crystal & symmetry & system & experiment & method & remark & result \\
\hline
AuInTe2 & P3m1 & (11-20) surface, 9.1 Å film & - & DFT (LDA) & - & ionization potential 5.1 eV \\
Cd2SSe & P3m1 & (11-20) surface, 8.4 Å film & - & DFT-PBEsol & - & calculated band gap 1.7 eV \\
Na4Cl3F & #221 & - & - & optB88-vdW & - & volume 20 Å³/atom \\
SiS2 & - & Ga substituting for Si in a sheet, 1 in 8 & - & DFT-PBE & - & net spin moment of the cell 1 μB; largest spin moment on one atom 0.127 μB \\
(10-10) wurtzite CdS surface & #186 & 14.3 Å film & CdS (P63mc): electron affinity 4.8 eV (single crystal, photoemission) & DFT-PBEsol & - & electron affinity 4.6 eV \\
TaVO5 & #11 & 2D slab, 2 layers & - & PBE+D3(BJ) & - & ionization potential 8.6 eV \\
SnGe2N4 & #9 & Sb_Ge (site 2 of 2), 1 in 8 & - & DFT-PBE & - & lattice constant a 6.990 Å; lattice constant b 10.29 Å; lattice constant c 6.166 Å; mean distance from the doped site to its 4 nearest neighbours 2.136 Å; change in volume per atom 2.760 % \\
CuCo2S4 & #141 & - & - & DFT-PBEsol & - & lattice constant a 6.597 Å; lattice constant c 9.325 Å \\
Mg2ZnSi3N6 & Cm & - & - & PBE+D3(BJ) & - & electron effective mass 0.27 m_e \\
ordered InSe0.5S0.5 & #8 & 2D slab, 2 layers & - & PBE+D3(BJ) & doubtful & ionization potential 5.7 eV \\
Ga4P3N & #215 & Ga_P[0], 32-atom cell, from the pure elements & - & DFT-PBE & - & formation energy 1.9 eV \\
GeSe2 & #43 & - & - & PET-OMat-S (machine-learned potential) & - & volume 34 Å³/atom \\